Computed values

NbC (P-6m2)
functional: PET-OMAD-S (machine-learned potential)
Hill shear modulus: 111.7 GPa
isotropic Young's modulus in the Voigt–Reuss–Hill (VRH) scheme: 293.3 GPa
elastic stiffness constant C11: 427.1 GPa
elastic stiffness constant C12: 149.2 GPa
elastic stiffness constant C13: 156.0 GPa
elastic stiffness constant C33: 602.9 GPa
measured: NbC (B1, Fm-3m): shear modulus 188 GPa (300 K); NbC (Fm-3m): Young's modulus 580 GPa

hexagonal lanthanum oxide (P3̄m1)
functional: PBEsol
Hill shear modulus: 43.86 GPa
isotropic Young's modulus in the Voigt–Reuss–Hill (VRH) scheme: 117.7 GPa
elastic stiffness constant C11: 216.2 GPa
elastic stiffness constant C12: 130.9 GPa
elastic stiffness constant C13: 86.58 GPa

tetragonal Ga₂AlP₂Sb (I4̄m2)
functional: PET-OMat-S (machine-learned potential)
Hill shear modulus: 37.41 GPa
isotropic Young's modulus in the Voigt–Reuss–Hill (VRH) scheme: 93.97 GPa
elastic stiffness constant C11: 122.3 GPa
elastic stiffness constant C12: 25.02 GPa
elastic stiffness constant C13: 47.01 GPa
elastic stiffness constant C33: 95.29 GPa

Mg4Ag4SbAs3 (P-43m)
functional: PET-OMAD-S (machine-learned potential)
Hill shear modulus: 7.27 GPa
isotropic Young's modulus in the Voigt–Reuss–Hill (VRH) scheme: 21.06 GPa
frequency of the highest optical mode at Γ in the computed cell: 225.9 cm⁻¹
ν (Hill average): 0.449
longitudinal wave velocity of the polycrystalline aggregate: 3.663 km/s
transverse elastic wave velocity in the polycrystal: 1.111 km/s

trigonal SnSi₃ (P3m1), biaxially strained by +1% in the (0001) plane
functional: PBEsol
Hill shear modulus: 40.67 GPa
isotropic Young's modulus in the Voigt–Reuss–Hill (VRH) scheme: 101.8 GPa
elastic stiffness constant C11: 121.4 GPa
elastic stiffness constant C12: 46.18 GPa
elastic stiffness constant C13: 29.53 GPa
elastic stiffness constant C33: 163.3 GPa

cubic sodium iodide (Fm3̄m)
functional: LDA
Hill shear modulus: 10.74 GPa
isotropic Young's modulus in the Voigt–Reuss–Hill (VRH) scheme: 27.50 GPa
elastic stiffness constant C11: 44.41 GPa
elastic stiffness constant C12: 9.04 GPa
elastic stiffness constant C44: 7.60 GPa
measured: shear modulus 8.4 GPa, Young's modulus 22 GPa, C11 30.25 GPa (NaCl structure, single crystal, 298 K, adiabatic, ultrasonic), C12 9 GPa (single crystal), C44 7.26 GPa (NaCl type, single crystal)

tetragonal CoRuAl₂ (P4/mmm), (1,1) superlattice
functional: PBE
Hill shear modulus: 109.3 GPa
isotropic Young's modulus in the Voigt–Reuss–Hill (VRH) scheme: 275.0 GPa
free-carrier plasma energy averaged over all directions: 5.051 eV
ab-plane unscreened plasma frequency: 5.202 eV
bare c-axis plasma frequency ωp,c: 4.733 eV
direction-averaged ρλ: 10.04 10⁻¹⁶ Ω m²

trigonal HfWN (P3m1)
functional: MACE-MPA-0 (machine-learned potential)
Hill shear modulus: 57.37 GPa
isotropic Young's modulus in the Voigt–Reuss–Hill (VRH) scheme: 158.4 GPa
elastic stiffness constant C11: 329.6 GPa
elastic stiffness constant C12: 136.3 GPa
elastic stiffness constant C13: 171.4 GPa
elastic stiffness constant C33: 389.5 GPa

B2NP (P3m1)
functional: PBEsol
Hill shear modulus: 192.6 GPa
isotropic Young's modulus in the Voigt–Reuss–Hill (VRH) scheme: 449.2 GPa
elastic stiffness constant C11: 468.7 GPa
elastic stiffness constant C12: 93.29 GPa
elastic stiffness constant C13: 61.42 GPa
elastic stiffness constant C33: 664.0 GPa

α-magnesium antimonide
functional: PBEsol
Hill shear modulus: 19.26 GPa
isotropic Young's modulus in the Voigt–Reuss–Hill (VRH) scheme: 50.60 GPa
elastic stiffness constant C11: 75.87 GPa
elastic stiffness constant C12: 39.57 GPa
elastic stiffness constant C13: 24.06 GPa
elastic stiffness constant C33: 81.61 GPa
measured: shear modulus 15.7 GPa (resonant ultrasound spectroscopy), Young's modulus 41 GPa (approximate value)

rock salt tantalum carbide, pressure: 2 GPa
functional: PET-OMAD-S (machine-learned potential)
Hill shear modulus: 158.4 GPa
isotropic Young's modulus in the Voigt–Reuss–Hill (VRH) scheme: 407.2 GPa
elastic stiffness constant C11: 682.0 GPa
elastic stiffness constant C12: 132.7 GPa
elastic stiffness constant C44: 107.8 GPa
ν (Hill average): 0.285
measured: TaC (B1, Fm-3m) at ambient pressure: C11 595 GPa (single crystal, ultrasonics), C12 150 GPa (single crystal, neutron data), C44 153 GPa (single crystal, ultrasonics); TaC (Fm-3m) at ambient pressure: shear modulus 221 GPa, Young's modulus 560 GPa, Poisson's ratio 0.24 (298 K)

aluminum nitride, +0.75% uniaxial strain parallel to [112̄0]
functional: PBEsol
Hill shear modulus: 118.9 GPa
isotropic Young's modulus in the Voigt–Reuss–Hill (VRH) scheme: 297.4 GPa
E_strain: 0.558 meV/atom
axial stress under uniaxial loading (tensile positive): 2.321 GPa
ν (Hill average): 0.251
measured: unstrained AlN (P63mc): shear modulus 137 GPa (ceramic, 298 K, hot-pressed), Young's modulus 345 GPa (bulk value), Poisson's ratio 0.24 (ceramic)

Y3GaN4 (P-4m2)
functional: PBEsol
Hill shear modulus: 30.78 GPa
isotropic Young's modulus in the Voigt–Reuss–Hill (VRH) scheme: 85.30 GPa
elastic stiffness constant C11: 193.7 GPa
elastic stiffness constant C12: 78.71 GPa
elastic stiffness constant C13: 115.3 GPa

Nb3W (Fm-3m)
functional: PET-OMAD-S (machine-learned potential)
Hill shear modulus: 34.47 GPa
isotropic Young's modulus in the Voigt–Reuss–Hill (VRH) scheme: 97.08 GPa
frequency of the highest optical mode at Γ in the computed cell: 230.0 cm⁻¹
enthalpy of mixing ΔH_mix with respect to pure Im3̄m niobium and Im3̄m tungsten: -10.14 meV/atom
ν (Hill average): 0.408
longitudinal wave velocity of the polycrystalline aggregate: 4.438 km/s

cubic ZrNi₂Sn (Fm3̄m)
functional: PET-OMAD-S (machine-learned potential)
Hill shear modulus: 47.57 GPa
isotropic Young's modulus in the Voigt–Reuss–Hill (VRH) scheme: 128.9 GPa
elastic stiffness constant C11: 186.1 GPa
elastic stiffness constant C12: 129.2 GPa
elastic stiffness constant C44: 67.21 GPa
ν (Hill average): 0.355

NbRu2Ir (P4/mmm)
functional: PET-MAD-S 1.6 (machine-learned potential)
Hill shear modulus: 129.2 GPa
isotropic Young's modulus in the Voigt–Reuss–Hill (VRH) scheme: 331.1 GPa
elastic stiffness constant C11: 365.2 GPa
elastic stiffness constant C12: 193.0 GPa
elastic stiffness constant C13: 206.5 GPa
elastic stiffness constant C33: 336.4 GPa

trigonal WMoCSi (P3m1)
functional: PET-MAD-S 1.6 (machine-learned potential)
Hill shear modulus: 138.1 GPa
isotropic Young's modulus in the Voigt–Reuss–Hill (VRH) scheme: 352.0 GPa
elastic stiffness constant C11: 408.5 GPa
elastic stiffness constant C12: 134.0 GPa
elastic stiffness constant C13: 215.9 GPa
elastic stiffness constant C33: 401.2 GPa

tetragonal TiRu₂Cu (P4/mmm)
functional: PET-OMat-S (machine-learned potential)
Hill shear modulus: 83.56 GPa
isotropic Young's modulus in the Voigt–Reuss–Hill (VRH) scheme: 220.7 GPa
elastic stiffness constant C11: 336.7 GPa
elastic stiffness constant C12: 104.8 GPa
elastic stiffness constant C13: 177.8 GPa
elastic stiffness constant C33: 250.2 GPa

trigonal InAl₂N₃ (P3m1), biaxially strained by -1.5% in the (0001) plane
functional: PBEsol
Hill shear modulus: 85.34 GPa
isotropic Young's modulus in the Voigt–Reuss–Hill (VRH) scheme: 222.6 GPa
elastic stiffness constant C11: 329.8 GPa
elastic stiffness constant C12: 125.7 GPa
elastic stiffness constant C13: 97.27 GPa

tetragonal Cu₂RhPt (P4mm)
functional: PET-MAD-S 1.6 (machine-learned potential)
Hill shear modulus: 84.94 GPa
isotropic Young's modulus in the Voigt–Reuss–Hill (VRH) scheme: 221.7 GPa
elastic stiffness constant C11: 317.5 GPa
elastic stiffness constant C12: 110.0 GPa
elastic stiffness constant C13: 157.1 GPa
elastic stiffness constant C33: 227.6 GPa

hexagonal NaNbS₂ (P6₃/mmc)
functional: PBEsol
Hill shear modulus: 52.93 GPa
isotropic Young's modulus in the Voigt–Reuss–Hill (VRH) scheme: 131.0 GPa
elastic stiffness constant C11: 173.2 GPa
elastic stiffness constant C12: 52.07 GPa
elastic stiffness constant C13: 39.53 GPa

cubic potassium iodide (Fm3̄m), pressure: 4 GPa
functional: PET-OMAD-S (machine-learned potential)
Hill shear modulus: 7.94 GPa
isotropic Young's modulus in the Voigt–Reuss–Hill (VRH) scheme: 21.89 GPa
elastic stiffness constant C11: 75.70 GPa
elastic stiffness constant C12: 7.33 GPa
elastic stiffness constant C44: 0.98 GPa
ν (Hill average): 0.379
measured: KI (Fm-3m) at ambient pressure: shear modulus 5.9 GPa (298 K, Hill average of single-crystal elastic constants, ultrasonic), Young's modulus 14 GPa, C12 4.5 GPa (ultrasonic pulse technique), Poisson's ratio 0.3; KI (cubic, Fm-3m) at ambient pressure: C11 27.1 GPa (single crystal, 300 K), C44 3.7 GPa (single crystal, 298 K)

tetragonal Al₂SbAs (P4̄m2)
functional: PET-OMAD-S (machine-learned potential)
Hill shear modulus: 32.49 GPa
isotropic Young's modulus in the Voigt–Reuss–Hill (VRH) scheme: 82.04 GPa
frequency of the highest optical mode at Γ in the computed cell: 362.9 cm⁻¹
excess enthalpy over a mechanical mixture of F4̄3m AlAs and F4̄3m AlSb: 25.83 meV/atom
ν (Hill average): 0.263
longitudinal wave velocity of the polycrystalline aggregate: 5.012 km/s

SrCd2Sb2 (P-3m1)
functional: PBEsol
Hill shear modulus: 18.19 GPa
isotropic Young's modulus in the Voigt–Reuss–Hill (VRH) scheme: 47.74 GPa
elastic stiffness constant C11: 80.33 GPa
elastic stiffness constant C12: 29.13 GPa
elastic stiffness constant C13: 25.53 GPa
elastic stiffness constant C33: 63.86 GPa